Simulation summary

## CsAgHfF₆ [P312, no. 149]
LDA results
cell volume per atom: 19.8 Å³/atom

## In5NP4 [R3m]
HISS results
cell volume per atom: 23.0 Å³/atom

## HfScNi₄Si₄ [Cmmm, no. 65]
LDA results
cell volume per atom: 13.0 Å³/atom

## BaSrPH [P6₃mc, no. 186]
rev-vdW-DF2 results
cell volume per atom: 29.0 Å³/atom

## Sc₂Sn [I4/mmm, no. 139]
GGA-PBEsol results
cell volume per atom: 22.3 Å³/atom

## ordered Mg₀.₇₅Hg₀.₂₅Te [R3m, no. 160]
MACE-MPA-0 (machine-learned potential) results
cell volume per atom: 35.2 Å³/atom

## Cr₂AlB [P6₃/mmc, no. 194], +0.8% [11-20] uniaxial strain
HSE results
cell volume per atom: 11.1 Å³/atom

## Zn₂InAl₂ [I4/mmm, no. 139]
MS-B86bl results
cell volume per atom: 18.5 Å³/atom

## HfAlSe [P4/nmm, no. 129]
vdW-DF3-opt2 results
cell volume per atom: 19.1 Å³/atom

## Zn7Se6Te [Imm2]
PET-OMAD-S (machine-learned potential) results
cell volume per atom: 23.1 Å³/atom

## YInBr6 [C2]
r2SCAN+D3(BJ) results
cell volume per atom: 33.0 Å³/atom

## HSbS₂ [C2/m, no. 12], biaxial ε_∥ = +2.4%, (010) plane
HSE06+D3(BJ) results
cell volume per atom: 20.5 Å³/atom

## ScGaN2 [Cm], -2% uniaxial strain along [010]
HSE results
cell volume per atom: 12.4 Å³/atom

## Ge₃Si₂C [P3m1, no. 156], biaxial ε_∥ = -0.5%, (10-10) plane
SG4 results
cell volume per atom: 17.8 Å³/atom

## Pt₂PdAu₃ [P-3m1, no. 164]
EAM (force field) results
cell volume per atom: 15.9 Å³/atom

## CuAl2Ga3O8 [R3m]
r²SCAN results
cell volume per atom: 9.9 Å³/atom

## VMoO5 [P4/n]
rVV10 results
cell volume per atom: 13.3 Å³/atom
expt.: volume 13.30 Å³/atom (diffraction)

## Ag₂PbS₂Te [Imm2, no. 44]
PET-OMat-S (machine-learned potential) results
cell volume per atom: 28.8 Å³/atom

## calcium sulfide (CaS) [P6₃/mmc, no. 194], +1% [11-20] uniaxial strain
r²SCAN results
cell volume per atom: 23.6 Å³/atom
expt.: unstrained CaS (Fm-3m): volume 23.03 Å³/atom (diffraction)

## Ti2TaSi2 [P4/mbm]
revTPSS results
cell volume per atom: 14.9 Å³/atom

## Pt₃Cu₂Ga [P2/m, no. 10]
GGA-PBEsol results
cell volume per atom: 13.6 Å³/atom

## Ti₃Mo₂ [R-3m, no. 166], biaxial ε_∥ = +2%, (0001) plane
MACE-MPA-0 (machine-learned potential) results
cell volume per atom: 16.5 Å³/atom

## Pd₉Mg₂Zn [P-3m1, no. 164]
r²SCAN results
cell volume per atom: 15.0 Å³/atom

## RbKCd₂P₂ [P-3m1, no. 164]
r²SCAN results
cell volume per atom: 28.9 Å³/atom

## K₄HgSb₂ [R-3m, no. 166]
PET-OMAD-S+D3(BJ) (machine-learned potential) results
cell volume per atom: 40.0 Å³/atom

## Cu₂HgGeS₂Te₂ [Fmm2, no. 42], biaxial ε_∥ = -1.6%, (010) plane
HSE results
cell volume per atom: 23.9 Å³/atom

## Cd₂HgMgS₄ [Pmm2, no. 25]
r²SCAN results
cell volume per atom: 24.8 Å³/atom

## ZnMoN₂ [P6₃/mmc, no. 194], biaxial ε_∥ = +0.5%, (0001) plane
GGA-PBEsol results
cell volume per atom: 9.7 Å³/atom

## ordered Zn₀.₅Cd₀.₅Te [P-4m2, no. 115], superlattice, 3/3 stacking
r²SCAN results
cell volume per atom: 31.8 Å³/atom

## rock-salt magnesium selenide [Fm-3m, no. 225], -2% [111] uniaxial strain
PBEsol+D3 results
cell volume per atom: 19.6 Å³/atom

## Ga3NP2 [Imm2], -0.8% biaxial strain in the (001) plane
r²SCAN results
cell volume per atom: 16.8 Å³/atom

## ordered In₀.₅Al₀.₅Sb [R3m, no. 160], +1.6% [11-20] uniaxial strain
GGA-PBEsol results
cell volume per atom: 32.0 Å³/atom